Computed values

Cr5Au3 in P4/mmm
functional: PBEsol+SOC
remark: doubtful: the run may have ended in a false, metastable or unconverged electronic or spin state
near-Fermi-level density of states (DOS, window half-width ≈ 0.2 eV): 1.090 states/eV per atom
highest spin magnetic moment among all atomic sites: 3.160 μ_B

Fe<sub>3</sub>AlSn<sub>2</sub> in #191
functional: GGA-PBEsol
near-Fermi-level density of states (DOS, window half-width ≈ 0.2 eV): 0.554 states/eV per atom
near-E<sub>F</sub> spin polarization: -51.95 %
polycrystalline shear modulus in the Voigt-Reuss-Hill approximation: 68.88 GPa
isotropic Young's modulus in the Voigt–Reuss–Hill (VRH) scheme: 176.0 GPa
elastic stiffness constant C<sub>11</sub>: 239.8 GPa
elastic stiffness constant C<sub>12</sub>: 116.2 GPa

LaZnAl in #186, [11-20], [1-100] shear strain component = +1.12%
functional: HSE
remark: doubtful: the average over energy may be far from the value at the Fermi level itself, and can even change the other way
near-Fermi-level density of states (DOS, window half-width ≈ 0.2 eV): 0.110 states/eV per atom

Nb<sub>6</sub>NiBi<sub>2</sub> in #189, using the Mn<sub>6</sub>NiBi<sub>2</sub> cell parameters
functional: HSE
near-Fermi-level density of states (DOS, window half-width ≈ 0.2 eV): 0.593 states/eV per atom

In<sub>3</sub>AlNAs<sub>3</sub> in #160
functional: SOGGA
near-Fermi-level density of states (DOS, window half-width ≈ 0.2 eV): 0.100 states/eV per atom

Sc<sub>2</sub>PbSb in #63
functional: r²SCAN
near-Fermi-level density of states (DOS, window half-width ≈ 0.2 eV): 0.389 states/eV per atom
polycrystalline shear modulus in the Voigt-Reuss-Hill approximation: 33.92 GPa
isotropic Young's modulus in the Voigt–Reuss–Hill (VRH) scheme: 87.23 GPa
Poisson's ratio (Voigt–Reuss–Hill average): 0.286
speed of sound (longitudinal, polycrystalline): 4.062 km/s
transverse acoustic velocity v<sub>T</sub> in polycrystalline form: 2.225 km/s

Cd<sub>2</sub>LaRh in #63
functional: r²SCAN
near-Fermi-level density of states (DOS, window half-width ≈ 0.2 eV): 0.528 states/eV per atom

CoFe<sub>2</sub>Zn in #99
functional: BLYP
near-Fermi-level density of states (DOS, window half-width ≈ 0.2 eV): 0.977 states/eV per atom
average v<sub>F</sub>: 1.923 10⁵ m/s
near-E<sub>F</sub> spin polarization: -51.48 %
highest spin magnetic moment among all atomic sites: 2.443 μ_B

MgCdNi4Ga2 in Cmmm, on the lattice of MgCdPt4Ga2
functional: HSE
near-Fermi-level density of states (DOS, window half-width ≈ 0.2 eV): 0.373 states/eV per atom

Be<sub>4</sub>OsGe in #216, using the Be<sub>4</sub>FeGe cell parameters
functional: optPBE-vdW
near-Fermi-level density of states (DOS, window half-width ≈ 0.2 eV): 0.158 states/eV per atom
polycrystalline shear modulus in the Voigt-Reuss-Hill approximation: 89.23 GPa
isotropic Young's modulus in the Voigt–Reuss–Hill (VRH) scheme: 238.5 GPa
elastic stiffness constant C<sub>11</sub>: 470.2 GPa
elastic stiffness constant C<sub>12</sub>: 129.6 GPa
elastic stiffness constant C<sub>44</sub>: 56.12 GPa

Ta2PtAl3 in R-3m
functional: HSEsol+SOC
near-Fermi-level density of states (DOS, window half-width ≈ 0.2 eV): 0.356 states/eV per atom

rock-salt CdTe in #225, biaxially strained by -0.75% in the (110) plane
functional: MS-B86bl
near-Fermi-level density of states (DOS, window half-width ≈ 0.2 eV): 0.456 states/eV per atom
average v<sub>F</sub>: 5.624 10⁵ m/s
E<sub>strained</sub> − E<sub>unstrained</sub>: 0.909 meV atom⁻¹
⟨σ<sub>∥</sub>⟩ (tension positive): -0.585 GPa

D019 Ti<sub>3</sub>Sn
functional: vdW-DF3-opt1
near-Fermi-level density of states (DOS, window half-width ≈ 0.2 eV): 1.107 states/eV per atom

TiV<sub>4</sub>W in #216
functional: WC
near-Fermi-level density of states (DOS, window half-width ≈ 0.2 eV): 1.522 states/eV per atom

Fe3Ge in Pm-3m, +3% biaxial strain in the (001) plane, other dimensions held
functional: TM
near-Fermi-level density of states (DOS, window half-width ≈ 0.2 eV): 0.739 states/eV per atom
average v<sub>F</sub>: 2.999 10⁵ m/s
near-E<sub>F</sub> spin polarization: -9.76 %
highest spin magnetic moment among all atomic sites: 2.364 μ_B
E<sub>strained</sub> − E<sub>unstrained</sub>: 25.04 meV atom⁻¹
⟨σ<sub>∥</sub>⟩ (tension positive): 9.965 GPa
lab value: unstrained Fe3Ge (Pm-3m): ordered moment = 2.2 μB (for Fe, magnetization and Mossbauer spectroscopy)

WCd<sub>6</sub> in #225
functional: GGA-PBEsol
near-Fermi-level density of states (DOS, window half-width ≈ 0.2 eV): 0.603 states/eV per atom
polycrystalline shear modulus in the Voigt-Reuss-Hill approximation: 39.98 GPa
isotropic Young's modulus in the Voigt–Reuss–Hill (VRH) scheme: 104.5 GPa
elastic stiffness constant C<sub>11</sub>: 122.5 GPa
elastic stiffness constant C<sub>12</sub>: 74.01 GPa
elastic stiffness constant C<sub>44</sub>: 55.94 GPa

Mg3La3NiPd2 in P-62m
functional: r²SCAN
near-Fermi-level density of states (DOS, window half-width ≈ 0.2 eV): 0.741 states/eV per atom

CuSnOS in P4/nmm
functional: rev-vdW-DF2
near-Fermi-level density of states (DOS, window half-width ≈ 0.2 eV): 0.424 states/eV per atom

NbC in #187
functional: r²SCAN
near-Fermi-level density of states (DOS, window half-width ≈ 0.2 eV): 0.792 states/eV per atom
average v<sub>F</sub>: 3.691 10⁵ m/s
polycrystalline shear modulus in the Voigt-Reuss-Hill approximation: 94.50 GPa
isotropic Young's modulus in the Voigt–Reuss–Hill (VRH) scheme: 254.8 GPa
total energy with respect to the NaCl-type structure: 440.0 meV atom⁻¹
Poisson's ratio (Voigt–Reuss–Hill average): 0.348
lab value: NbC (B1, Fm-3m): shear modulus = 188 GPa (300 K); NbC (Fm-3m): Young's modulus = 580 GPa, Poisson's ratio = 0.22 (experiment of Brown et al. 1966)

V5W2 in R-3m
functional: rev-vdW-DF2
near-Fermi-level density of states (DOS, window half-width ≈ 0.2 eV): 1.283 states/eV per atom

Nb<sub>3</sub>V<sub>2</sub>W<sub>3</sub> in #71
functional: r²SCAN+SOC
near-Fermi-level density of states (DOS, window half-width ≈ 0.2 eV): 0.849 states/eV per atom

Ge<sub>3</sub>SSe<sub>3</sub>Te<sub>2</sub> in #156
functional: optB88-vdW
near-Fermi-level density of states (DOS, window half-width ≈ 0.2 eV): 0.487 states/eV per atom

Pt3SSe3Te2 in Cm
functional: HSE
near-Fermi-level density of states (DOS, window half-width ≈ 0.2 eV): 0.199 states/eV per atom

Lu3PBi2 in P-3m1
functional: MS0
near-Fermi-level density of states (DOS, window half-width ≈ 0.2 eV): 0.204 states/eV per atom